Computed values

Compound  Space group  System  Method  Remark  Computed energy gap [eV]  experiment
Sc₄InGeC₂(112̄0) surface  P6̄m2, no. 187  4.9 Å film  PBEsol  -  0.00  -
Mg₂Rh intermetallic  Cmcm, no. 63  (110) surface, 12.4 Å film  HSE06  -  0.00  -
Fe₃CoPt₄ intermetallic  P4/mmm, no. 123  (110) surface, 7.6 Å film  HISS  -  0.00  -
GeRhTe3  R-3  sheet, 1 layer  LDA  -  0.50  -
MgGeSb2  I-42d  -  LC-ωPBE  -  5.06  -
V₂PdAg intermetallic  C2/m, no. 12  -  r2SCAN+rVV10  -  0.00  -
cadmium zinc oxide CdZn₂O₃  I4̄m2, no. 119  (100) surface, 9.9 Å film  HSE06  -  1.99  -
PrCd₂ intermetallic  -  (101̄0)-oriented film, about 9 Å thick  PBEsol+U+SOC  -  0.00  -
tungsten titanium vanadium carbide WTi₂VC₄  R3m, no. 160  (112̄0) surface, 7.5 Å film  HSE12s  -  0.00  -
LuB12  Fm-3m  (001) surface, 3.7 Å film  HSE06  -  0.00  bulk LuB12 (Fm-3m): band gap = 0 eV (a metal, no gap)
MgCdS2  R3m  (11-20) surface, 10.2 Å film  TASK  -  3.69  -
potassium magnesium hydride K₂MgH₄  I4/mmm, no. 139  -  HSEsol  -  4.31  -
Zr₃Ti₂Ag intermetallic  P4/mmm, no. 123  (110) surface, 6.5 Å film  PBEsol  -  0.00  -
cesium sodium platinum arsenide CsNaPtAs₂  Cmcm, no. 63  (100) surface, 13.6 Å film  PBEsol  -  0.18  -
KSr2RuO5  Immm  (010) surface, 6.1 Å film  PBEsol  not the ground state  0.00  -
Tl₂HSBr  -  (100)-oriented film, about 12 Å thick (on the ordered crystal's own axes), with In for the outermost Tl  HSEsol  -  2.21  -
Sr₂RuGa₃ intermetallic  P6₃/mmc, no. 194  (101̄0) surface, 5.0 Å film  PBEsol  -  0.00  -
Nb₂Co₇ intermetallic  -  (001)-oriented film, about 12 Å thick  HSE12s  -  0.00  -
Ag₂HgGeSe₃Te(010) surface  Cm, no. 8  4.2 Å film  LDA  -  1.50  -
La3In2Ga2  C2/m  (001) surface, 7.8 Å film  HISS  -  0.00  -
Pd2AuCu3  P4/mmm  (110) surface, 8.6 Å film  HSE06  -  0.00  -
tungsten trisulfide  Pm3̄m, no. 221  -  TPSS  -  0.00  -
zirconium nickel aluminum antimonide Zr₂Ni₄AlSb  C2/m, no. 12  -  PBEsol+DMFT  -  0.00  -
CsRbPtBi₂ intermetallic  Cmcm, no. 63  -  evGW0@PBEsol  -  0.74  -
Ti₅W intermetallic  Cmmm, no. 65  -  r2SCAN+SOC  -  0.00  -
indium niobate(110) surface  C2/m, no. 12  11.1 Å film  PBEsol  -  3.26  -
WTiSi₂C₄(112̄0) surface  P3m1, no. 156  4.7 Å film  r²SCAN  -  0.00  -
IrCo  I41/amd  (001) surface, 9.3 Å film  HISS  -  0.00  -
magnesium iridium phosphide MgIrP  P2₁/c, no. 14  (010) surface, 5.2 Å film  LDA  -  0.00  -
manganese nickel selenide MnNiSe₂  P3̄m1, no. 164  -  TM  doubtful  0.00  -
iridium lead germanide Ir₂PbGe  Pmc2₁, no. 26  -  LDA  -  0.00  -
tantalum tungsten molybdenum oxide Ta₂WMoO₁₁  R3m, no. 160  nanosheet, 2 layers  HSE06  -  4.17  -